First-principles data

* Ti2Pt2GaBi intermetallic (I-42d), (112) facet, terminated by a half layer of Ti, with Ti and Pt beneath: DFT-r2SCAN work function φ 3.43 eV
* Cu4SnP10 (copper tin phosphide) (R3m), vacancy on the Sn sublattice (V_Sn), under the most favorable growth conditions for the defect: r2SCAN with HSE06 band edges (remark: further charges may be stable) formation energy with the Fermi level at midgap 2.26 eV
* BaPuO3 (Pnma), (001) surface, ending in 2 O over O, from the bulk band edges: DFT-r2SCAN E_vac − E_CBM 2.98 eV
* C15 TiCr2, (111) facet, terminated by 3 Cr, with Ti beneath: DFT-r2SCAN work function φ 4.95 eV
* MgNbF6 (magnesium niobium fluoride) (C2/m), (100) facet, terminated by a half layer of F, with 2 F and MgNb beneath, from the bulk band edges: DFT-r2SCAN E_vac − E_VBM 5.30 eV
* ordered Hf0.5Zr0.5O2 (Pc), La substitutional on Hf adjacent to a Mg substitutional on Hf (La_Hf–Mg_Hf), atomically ordered alloy: DFT-HSE06 (remark: the host may rearrange around La_Hf–Mg_Hf(+1); the host may rearrange around Mg_Hf(+1); a lower state of Mg_Hf(+1) may be missing) E_bind (positive means attraction) for La_Hf (q = 0) + Mg_Hf (q = +1) ⇌ (La_Hf–Mg_Hf) (q = +1) 1.15 eV
* BiSb3Te6 (R3m): r2SCAN+rVV10 calculated min. direct gap 0.39 eV, calculated band gap with SOC 0.07 eV; vs expt.: BiSb3Te6 (alloy, R-3m): band gap 0.17 eV (FTIR absorption edge)
* Ba2MgBi2 (Cmc21), O on Bi's site, site 4a at 0 0.17 0.73: r2SCAN+rVV10 with HSE06 band edges number of unpaired spins in charge state +1 0.00, number of unpaired spins in charge state 0 1
* bixbyite In2O3, N substitutional on O adjacent to a vacancy on the O sublattice (N_O–V_O): DFT-HSE06 (remark: the host may rearrange around N_O–v_O(+6); N_O–v_O(+6) may not be converged; shallow levels aren't counted) highest stable charge state 6 e
* AgAuIn2O4 (silver gold indium oxide) (P-6m2), vacancy on the In sublattice (V_In), in equilibrium with the host's decomposition products: r2SCAN with HSE06 band edges (remark: further charges may be stable) defect formation energy ΔH_D,q (q = -1, E_F = E_V) 1.97 eV
* In3AsSe6 (P-1), native In interstitial (In_i), under the most favorable growth conditions for the defect: r2SCAN+rVV10 with HSE06 band edges (remark: further charges may be stable) formation energy with the Fermi level at midgap 1.49 eV
* L21 ScPd2In, (100) facet, terminated by a half layer of Pd, with ScIn beneath: DFT-r2SCAN γ_surf 1.59 J/m^2
* BaLa2Sc2O7 (barium lanthanum scandium oxide) (P42/mnm), H interstitial defect (H_i): r2SCAN with HSE06 band edges transition level (+/−) above E_v 3.14 eV, transition level (+/−) below E_c 2.19 eV
* CuCrHfS4 (Imma), (001) surface, ending in Hf2S4 over Cu, from the bulk band edges: DFT-HSE06 E_vac − E_VBM 5.86 eV
* Sc2VO5 (P1): r2SCAN+U formation energy relative to the convex hull 0.0 meV/atom, ρ 4.16 g cm⁻³
* Y2MnO4(AsO4) (I-4m2), (110) facet, terminated by 2 O, with YAs beneath, from the bulk band edges: r2SCAN+U E_vac − E_VBM 7.41 eV
* rock salt ZrN, O_i diffusion: DFT-r2SCAN E_m (3D) 2.37 eV
* BaAgBi1−xPx (x = 0.767) (P63/mmc), random-alloy phase: r2SCAN+rVV10 average first-neighbour Ag–Bi interatomic distance 2.85 Å, average first-neighbour Ag–P interatomic distance 2.60 Å
* GaV3O8 (gallium vanadium oxide) (Cm), (111) facet, O-terminated, with V (out of GaV), O and VO beneath and, on the other side, O-terminated, with Ga (out of GaV), O and V beneath: r2SCAN+U average surface energy 0.70 J/m^2, average isotropic surface stress (positive = tensile) -0.5 N/m
* LaMnNiGe2 (lanthanum manganese nickel germanide) (I-4m2), (103) facet, terminated by a half layer of Mn, with Ge beneath: DFT-r2SCAN work function φ 3.63 eV
* MoxCr1−xSi2 (x = 0.5) (P6222), random-alloy phase: DFT-r2SCAN volume per atom 12.5 Å3/atom
* InTaF6 (indium tantalum fluoride) (Fm-3m), (100) facet, F-terminated, with InTaF4 beneath: DFT-r2SCAN E_SS − E_V (filled surface states) 0.30 eV, direction-averaged surface stress (tensile positive) 0.1 N/m
* InGaO3 II, (10-11) facet, terminated by a half layer of In, with 2 O beneath: DFT-r2SCAN change in distance of the outermost In atoms from the slab midplane on relaxation -0.46 Å
* rhombohedral Ca3SiO5 (R3m), As substitutional on Si (As_Si), site 3a: 0 0 0.44: DFT-HSE06 (remark: further charges may be stable; The perfect crystal gains by a distortion that a defect or a carrier set off in another calculation, so it is probably unstable at 0 K, and these numbers are for the undistorted form) transition level (+/−) above E_v 3.12 eV, transition level (+/−) below E_c 1.70 eV, transition level (−/3−) above E_v 4.52 eV, transition level (−/3−) below E_c 0.30 eV
* Gd3NbO7 (gadolinium niobium oxide) (Cmcm), (001) facet, Gd2O3-terminated, with 2 O beneath, from the bulk band edges: DFT-r2SCAN E_vac − E_VBM 4.47 eV
* Cu2MgSiSe2S2 (Fmm2), (113) facet, Se-terminated, with Si beneath, from the bulk band edges: DFT-r2SCAN E_vac − E_CBM 3.75 eV
* Y2MgVO6 (P21/c), (001) surface, ending in 2 O over MgV, from the bulk band edges: DFT-HSE06 E_vac − E_VBM 6.04 eV
* Sc4HfAg3 intermetallic (P4/mmm), (100) facet, HfAg3-terminated, with 4 Sc beneath: DFT-r2SCAN work function φ 3.84 eV
* HfO2 (hafnium oxide) (Pca21), Mg substitutional on Hf adjacent to a Si substitutional on Hf (Mg_Hf–Si_Hf): DFT-HSE06 (remark: the host may rearrange around Mg_Hf–Si_Hf(0)) transition level (0/2−) above E_v 1.79 eV, transition level (0/2−) below E_c 4.29 eV
* ordered ZnSe0.75S0.25 (P-43m), H interstitial defect (H_i): DD-RSH-CAM transition level (+/−) above E_v 2.25 eV, transition level (+/−) below E_c 0.96 eV
* BaZnGa2Si (barium zinc gallium silicide) (Imm2), (001) facet, terminated by a half layer of Ba, with Si beneath: DFT-r2SCAN work function φ 2.18 eV
* ordered In0.5Al0.5As (R3m), As antisite on the In site (As_In): r2SCAN+rVV10 with HSE06 band edges number of unpaired spins in charge state +2 0.00, number of unpaired spins in charge state +1 1, number of unpaired spins in charge state 0 0.00